First-principles data

Formula	Symmetry	System	measured	Method	Calculated band gap [eV]
Rh2O3(II)-type diindium trioxide	-	[010], [100] shear strain component = +4.5%	unstrained In2O3 (Ia-3): band gap = 2.6 eV (298 K, indirect)	HSE06@PBE	2.14
rhombohedral tetraaluminium tricarbide	R-3m, no. 166	+4.5% equibiaxial strain in (11-20)	unstrained Al4C3 (R-3m): band gap = 2.3 eV (single crystal, optical absorption)	DFT (PBEsol)	0.84
wurtzite magnesium monoxide	P6_3mc, no. 186	-	MgO (rock-salt, Fm-3m): band gap = 7.8 eV (approximate)	HSE06@PBE	5.07
ordered SnGePI0.5Br0.5	-	freestanding sheet, biaxially strained in plane by -1.5%	-	DFT (PBEsol)	0.76